Calculated properties

ScNaCs₂Cl₆ double perovskite in Fm3̄m, No. 225, under biaxial strain of -2% in the (001) plane
functional: rSCAN
strain energy per atom: 5.609 meV/atom
average in-plane stress (tensile positive): -1.236 GPa

CoRhMnGe in F4̄3m, No. 216, +2% axial strain along [111] at fixed cross-section
functional: hybrid DFT (HSE06)
magnetization M: 1.30 μB/atom
measured: CoRhMnGe (LiMgPdSn-type (Y-type) cubic Heusler, F-43m): saturation moment per atom 1.225 μB (5 K, vibrating sample magnetometry up to 50 kOe)

C20H16Br4InS8Se8 in P-1, at 1 GPa
functional: r2SCAN+D3(BJ)
volume: 15.0 Å^3/atom

Ba2TiSnO6 in P4/mmm, P4/mmm order with 33% unlike pairs
functional: r2SCAN0
remark: doubtful: it includes the strain energy of another functional's geometry
ΔE vs. Fm3̄m order: 11.48 meV/atom